At the PET-OMat-S (machine-learned potential) level, IrMn2Cr (Fm-3m) (remark: doubtful: the cell is unstable against strain in DFT) shows a longitudinal wave velocity of the polycrystalline aggregate of 5.040 km s⁻¹, a polycrystalline shear wave velocity of 2.485 km s⁻¹ and a ΘD (elastic) of 349.7 K.
Experimentally, CoSi2 (Fm-3m) has a Debye temperature of 520 K (calorimetric, low-temperature specific heat). At the SevenNet-0 (machine-learned potential) level, fluorite-type cobalt disilicide (Fm-3m) shows a longitudinal wave velocity of the polycrystalline aggregate of 5.841 km s⁻¹, a polycrystalline shear wave velocity of 1.597 km s⁻¹ and a ΘD (elastic) of 231.6 K.
According to PET-MAD-S 1.6 (machine-learned potential), ZnKRbTe (F-43m) has a longitudinal wave velocity of the polycrystalline aggregate of 2.766 km s⁻¹, a polycrystalline shear wave velocity of 1.543 km s⁻¹ and a ΘD (elastic) of 152.9 K.
At the EAM (force field) level, L12 TiPd3 (Pm-3m) shows a longitudinal wave velocity of the polycrystalline aggregate of 4.401 km s⁻¹, a polycrystalline shear wave velocity of 1.871 km s⁻¹ and a ΘD (elastic) of 251.4 K.
At the MACE-MPA-0+D3(BJ) (machine-learned potential) level, La2CaO4 (Fd-3m) shows a longitudinal wave velocity of the polycrystalline aggregate of 5.374 km s⁻¹, a polycrystalline shear wave velocity of 2.802 km s⁻¹ and a ΘD (elastic) of 352.8 K.
At the PET-OMat-S (machine-learned potential) level, Y3GeN (Pm-3m) shows a longitudinal wave velocity of the polycrystalline aggregate of 5.413 km s⁻¹, a polycrystalline shear wave velocity of 3.130 km s⁻¹ and a ΘD (elastic) of 375.2 K.
According to DFT (PBEsol), AlGa2In3P6 (Pm) has a longitudinal wave velocity of the polycrystalline aggregate of 5.497 km s⁻¹, a polycrystalline shear wave velocity of 3.069 km s⁻¹ and a ΘD (elastic) of 359.5 K.
At the PET-MAD-S 1.6 (machine-learned potential) level, Ta3WC4 (Pm-3m) shows a longitudinal wave velocity of the polycrystalline aggregate of 5.754 km s⁻¹, a polycrystalline shear wave velocity of 3.222 km s⁻¹ and a ΘD (elastic) of 481.8 K.
At the PET-OMAD-S (machine-learned potential) level, HgMg3S4 (P-43m) shows a longitudinal wave velocity of the polycrystalline aggregate of 4.680 km s⁻¹, a polycrystalline shear wave velocity of 2.141 km s⁻¹ and a ΘD (elastic) of 252.1 K.
Experiment gives GaMnCo2 (Fm-3m) a Debye temperature of 360 K (L21 full Heusler, single crystal, calorimetric, specific heat). According to MACE-MPA-0 (machine-learned potential), L21 GaMnCo2 has a longitudinal wave velocity of the polycrystalline aggregate of 5.890 km s⁻¹, a polycrystalline shear wave velocity of 3.313 km s⁻¹ and a ΘD (elastic) of 481.6 K.
According to MACE-MPA-0 (machine-learned potential), Pd3Si (Pm-3m) (on the lattice of Ni3Si) has a longitudinal wave velocity of the polycrystalline aggregate of 8.913 km s⁻¹, a polycrystalline shear wave velocity of 3.833 km s⁻¹ and a ΘD (elastic) of 583.8 K.
At the MACE-MPA-0 (machine-learned potential) level, Ga3Fe4Si (Im-3m) shows a longitudinal wave velocity of the polycrystalline aggregate of 5.681 km s⁻¹, a polycrystalline shear wave velocity of 3.045 km s⁻¹ and a ΘD (elastic) of 445.3 K.
According to MACE-MPA-0 (machine-learned potential), K2TaBr6 (Fm-3m) has a longitudinal wave velocity of the polycrystalline aggregate of 1.903 km s⁻¹, a polycrystalline shear wave velocity of 0.972 km s⁻¹ and a ΘD (elastic) of 99.72 K.
According to DFT (PBEsol), UNiCu4 (F-43m) has a longitudinal wave velocity of the polycrystalline aggregate of 4.804 km s⁻¹, a polycrystalline shear wave velocity of 2.475 km s⁻¹ and a ΘD (elastic) of 348.1 K.
In the lab, Ta (Im-3m) shows a longitudinal speed of sound of 4159 m/s, or 4.159 km/s (293 K) and a transverse speed of sound of 2036 m/s (293 K). In the lab, Ta (bcc, Im-3m) shows a Debye temperature of 230 K (calorimetric). At the SevenNet-l3i5 (machine-learned potential) level, Ta (tantalum) (Fd-3m) shows a longitudinal wave velocity of the polycrystalline aggregate of 4.267 km s⁻¹, a polycrystalline shear wave velocity of 1.899 km s⁻¹ and a ΘD (elastic) of 239.7 K.
According to DFT (r2SCAN), AlGa4P2As3 (Imm2) has a longitudinal wave velocity of the polycrystalline aggregate of 5.688 km s⁻¹, a polycrystalline shear wave velocity of 3.337 km s⁻¹ and a ΘD (elastic) of 394.4 K.
At the PET-OMat-S (machine-learned potential) level, Ir7Hf (Fm-3m) shows a longitudinal wave velocity of the polycrystalline aggregate of 5.087 km s⁻¹, a polycrystalline shear wave velocity of 2.963 km s⁻¹ and a ΘD (elastic) of 396.6 K.
According to PET-OMat-S (machine-learned potential), LuLa6Se8 (Fm-3m) has a longitudinal wave velocity of the polycrystalline aggregate of 3.975 km s⁻¹, a polycrystalline shear wave velocity of 2.175 km s⁻¹ and a ΘD (elastic) of 233.1 K.
According to DFT (r2SCAN), Fe2Co2Al (R-3m) has a longitudinal wave velocity of the polycrystalline aggregate of 6.577 km s⁻¹, a polycrystalline shear wave velocity of 3.826 km s⁻¹ and a ΘD (elastic) of 557.9 K.
According to DFT (PBEsol), Rh4VMn3 (Im-3m) has a longitudinal wave velocity of the polycrystalline aggregate of 5.795 km s⁻¹, a polycrystalline shear wave velocity of 2.989 km s⁻¹ and a ΘD (elastic) of 419.6 K.
At the MACE-MPA-0 (machine-learned potential) level, YbTlBr3 (Pm-3m) shows a longitudinal wave velocity of the polycrystalline aggregate of 2.436 km s⁻¹, a polycrystalline shear wave velocity of 1.294 km s⁻¹ and a ΘD (elastic) of 129.6 K.
At the MACE-MPA-0+D3(BJ) (machine-learned potential) level, Bi2CaO4 (Fd-3m) shows a longitudinal wave velocity of the polycrystalline aggregate of 4.529 km s⁻¹, a polycrystalline shear wave velocity of 2.022 km s⁻¹ and a ΘD (elastic) of 261.1 K.
At the MACE-MPA-0 (machine-learned potential) level, Au3V (Pm-3m) shows a longitudinal wave velocity of the polycrystalline aggregate of 3.221 km s⁻¹, a polycrystalline shear wave velocity of 1.344 km s⁻¹ and a ΘD (elastic) of 173.9 K.
According to DFT (r2SCAN), MnZn (P4/mmm) has a longitudinal wave velocity of the polycrystalline aggregate of 4.742 km s⁻¹, a polycrystalline shear wave velocity of 2.578 km s⁻¹ and a ΘD (elastic) of 353.0 K.